First-principles data

crystal, symmetry, case, functional, remark, result, experiment
Co3PtAl4, "P4/mmm, no. 123", "Ni replacing Co (site 3 of 3), 1 in 12", DFT-PBEsol, -, density of electronic states g(E) within roughly 0.4 eV on either side of the Fermi level 0.500 states/eV per atom, -
Zr2TiS2Se4, "P3m1, no. 156", "Nb replacing Zr (next to 6 Se), 1 in 8", rev-vdW-DF2, doubtful: it includes the strain energy of another functional's geometry, ΔE_sub 1.65 eV, -
Sb2AsS2, C2/m, "Nb substituting for Sb (3-fold site), 1 in 12", rVV10, -, density of electronic states g(E) within roughly 0.4 eV on either side of the Fermi level 0.228 states/eV per atom, -
Heusler YCu2In, Fm-3m, "(110) surface, 4.6 Å film", DFT-HSE06, -, vacuum work function 3.35 eV, -
chalcopyrite CuBS2, -, "Co replacing Cu, 1 in 8", DFT-PBEsol, doubtful, calculated largest eigenvalue gap in the neighborhood of the Fermi level 0.573 eV, "undoped CuBS2 (I-42d): band gap 3.61 eV (powder, UV-Vis diffuse reflectance)"
V3Ta2NbC6, "P4mm, no. 99", "neutral vanadium monovacancy (site 3 of 3), 48-atom cell", DFT-HSE06, -, density of electronic states g(E) within roughly 0.4 eV on either side of the Fermi level 0.308 states/eV per atom, -
Ba4PtPd2, "I-42d, no. 122", "Au replacing Pt, 1 in 4", DFT-r2SCAN, doubtful: two programs disagree under PBEsol, ΔE_sub 0.22 eV, -
La2Pd2Bi, "P4/mbm, no. 127", "neutral Pd monovacancy, 30-atom cell", DFT-r2SCAN, -, average nearest-neighbor outward relaxation at the defect site -0.034 Å; maximum atomic displacement in the host lattice 0.238 Å, -
Ba2SrAg6, "P-31m, no. 162", -, DFT-r2SCAN, -, density of electronic states g(E) within roughly 0.4 eV on either side of the Fermi level 0.391 states/eV per atom, -
Ti4SnSiN2, P-6m2, "As substituting for N, 1 in 8", vdW-DF3-opt1, doubtful: it includes the strain energy of another functional's geometry, ΔE_sub 4.50 eV, -
delta-Al3Ni2, P-3m1, "Hg substituting for Al (11-fold site), 1 in 18", DFT-PBEsol, -, ΔE_sub 1.40 eV, -
Zr8In4AlGa3, "I4/mmm, no. 139", -, DFT-PBEsol, -, "density of electronic states g(E) within roughly 0.4 eV on either side of the Fermi level 0.614 states/eV per atom; energy of mixing ΔE_mix (reference states: Zr2InAl and Zr2InGa, both in space group P4/mmm) 1.784 meV per atom", -
CsTl2NbTe4, I-42m, -, DFT-PBEsol, -, Debye temperature from elastic wave velocities 96.76 K, -
AgBiW2O8, "C2/m, no. 12", -, DFT-r2SCAN, -, lattice parameter along the a axis 10.18 Å; lattice parameter b 11.06 Å; lattice parameter c 7.270 Å, -
Ac2CoSnO6, C2/m, "neutral Co-on-Ac antisite, 30-atom cell, from the pure elements", SOGGA, not the ground state; doubtful: it includes the strain energy of another functional's geometry, E_f 7.77 eV, -
chalcopyrite ZnSnP2, -, "Lu replacing Sn, 1 in 10", DFT-r2SCAN, -, ΔE_sub -0.85 eV, -
CaLaPt4In2, "P-6m2, no. 187", "Ag replacing Pt (next to 3 Ca, 3 In, 1 La and 4 Pt), 1 in 16", DFT-HSE06, doubtful, ΔE_sub 1.07 eV, -
Ti2B, C2/m, -, DFT-r2SCAN, -, "density of electronic states g(E) within roughly 0.4 eV on either side of the Fermi level 0.697 states/eV per atom; G_VRH 104.0 GPa; E_Hill 256.2 GPa; VRH Poisson's ratio 0.232; speed of sound (longitudinal, polycrystalline) 8.101 km/s; transverse acoustic velocity v_T in polycrystalline form 4.786 km/s", -
Fe5Co3, I4/mmm, "(100) surface, 7.9 Å film", PET-OMat-S (machine-learned potential), -, E_surf 2.41 J m-2, -
RbBr, "R3m, no. 160", -, DFT (LDA), -, atomic volume 37.3 Å³ per atom, RbBr (Fm-3m): volume 40.65 Å³/atom (diffraction)
(0 0 1) Se surface, "Cmcm, no. 63", 11.3 Å film, DFT-HSE06, -, calculated band-gap energy 0.00 eV, "bulk Se (hexagonal (grey, metallic), P3121): band gap 1.79 eV (300 K)"
(1 0 0) TaCo4Al3 surface, "I4/mmm, no. 139", 8.2 Å film, DFT-r2SCAN, -, net magnetization 0.35 μB per atom, -
(0 0 1) Ir2Ni8Zn surface, "C2/m, no. 12", 10.9 Å film, DFT-HSE06, -, density of electronic states g(E) within roughly 0.2 eV on either side of the Fermi level 0.251 states/eV per atom; spin polarization P close to the Fermi level -7.74 %; maximum atom-resolved spin moment 1.112 Bohr magnetons, -
Au2AgCuIn2, P-4m2, "neutral Au-on-Ag antisite, 24-atom cell", r²SCAN+SOC, -, density of electronic states g(E) within roughly 0.4 eV on either side of the Fermi level 0.366 states/eV per atom, -
LaPdNiGe2, "P4/nmm, no. 129", -, DFT-PBEsol, -, formation enthalpy -0.84 eV atom⁻¹, -
Cd8SeTe7, "R3m, no. 160", "Cl replacing Te (site 5 of 7), 14.3% Cl", optB86b-vdW, doubtful, M_tot per cell 0.074 Bohr magnetons; maximum atom-resolved spin moment 0.017 Bohr magnetons, -
Zn2Sn2P3As, "C2, no. 5", "Si replacing P (site 2 of 2), 8.33% Si", DFT-HSE06, -, calculated largest eigenvalue gap in the neighborhood of the Fermi level 1.070 eV; calculated HOMO-LUMO gap 0.000 eV, -
(1 0 0) Zn3Sb2 surface, "P-1, no. 2", 12.7 Å film, WC, -, VBM depth below vacuum 4.34 eV, -
(0 0 1) Cu2ZrTe3 surface, "C2/m, no. 12", 21.4 Å film, DFT-r2SCAN, -, calculated band-gap energy 0.00 eV, -
Cr2Mn, -, "(0001) slab, about 12 Å thick ({111} on the underlying cubic axes), with W for the outermost Cr", DFT-PBEsol, -, vacuum work function 3.92 eV, -
CaPdO3, "Cmcm, no. 63", "neutral Pd-on-Ca antisite, 30-atom cell", BEEF-vdW, -, M_tot per cell 1.999 Bohr magnetons; maximum atom-resolved spin moment 0.955 Bohr magnetons, -
NiCuSn6, "R-3, no. 148", -, MGGAC, doubtful, density of electronic states g(E) within roughly 0.2 eV on either side of the Fermi level 0.329 states/eV per atom, -